compound  space group  theory  result  experiment
trigonal Na3ScI6  P-31c, no. 163  r2SCAN+rVV10  calculated band gap 2.77 eV  -
monoclinic Rb2SrPtO4  P2/c, no. 13  r2SCAN  density 6.58 g/cm³; cohesive energy 4.10 eV/atom  -
orthorhombic Tl2HgO2  C2221, no. 20  r2SCAN+rVV10  bulk modulus 29 GPa  -
cubic Cs2ThBr6  Fm-3m, no. 225  HSEsol  volume 39.0 Å³ per atom  -
triclinic BeB3P3O13  P1, no. 1  r2SCAN  electronic permittivity by r2SCAN 2.46  -
orthorhombic W2IrB2  Cmmm, no. 65  r2SCAN  shear modulus 168 GPa; Young's modulus 433 GPa  -
triclinic NiMoO3  P-1, no. 2  r2SCAN+U  formation energy -1.64 eV per atom  -
Ni  Fm-3m  PBE  volume 10.9 Å³ per atom  volume = 10.94 Å³/atom (diffraction)
triclinic Li2TiVO4  P-1, no. 2  r2SCAN  formation energy -2.75 eV per atom  -
tetragonal UNiBi2  P4/nmm, no. 129  r2SCAN  net magnetic moment 0.00 μB per atom  -
LiCu3Tc2O6  C2/m  r2SCAN  largest atomic moment 1.67 μB; magnetisation 0.00 T  -
LiMn4O8  I41/a  r2SCAN+U  volume 9.2 Å³ per atom  LiMn4O8 (P213): volume = 10.42 Å³/atom (293 K, diffraction)
trigonal Ra2MnReO6  P-3m1, no. 164  r2SCAN  net magnetic moment 0.00 μB per atom  -
monoclinic Cs2Tl2IrO4  C2/m, no. 12  r2SCAN+rVV10  net magnetic moment 0.00 μB per atom  -
tetragonal Na4SnSe4  P-42m, no. 111  r2SCAN+rVV10  calculated least direct gap 1.86 eV  -
UGeSe  I4/mmm  r2SCAN  density 9.52 g/cm³; energy above competing phases 6 meV/atom; cohesive energy 5.03 eV/atom; states at Fermi level 0.86 per eV per atom  UGeSe (tetragonal, P4/nmm): density = 9.86 g/cm³ (calculated from X-ray lattice parameters)
tetragonal Hf2Ni2PbBi  I-42d, no. 122  r2SCAN  volume 19.7 Å³ per atom  -
tetragonal TiWCo2Ge2  I-42d, no. 122  r2SCAN  density 9.43 g/cm³; energy above competing phases -52 meV/atom; cohesive energy 5.36 eV/atom  -
cubic Co3Ni  Pm-3m, no. 221  r2SCAN  net magnetic moment 1.57 μB per atom  -
monoclinic strontium mononitride  C2/m, no. 12  HSE06  calculated band gap 0.99 eV  -
Ni6P  Pmmn  PBE  calculated band gap 0.00 eV  -
rhombohedral ZnPtO3  R3c, no. 161  vdW-DF-cx  density 9.66 g/cm³; energy above competing phases 47 meV/atom  -
spinel cadmium chromite  -  r2SCAN+U  volume 11.4 Å³ per atom  volume = 11.34 Å³/atom (diffraction)
orthorhombic Li2BeO2  Iba2, no. 45  HSE06  formation energy -2.26 eV per atom  -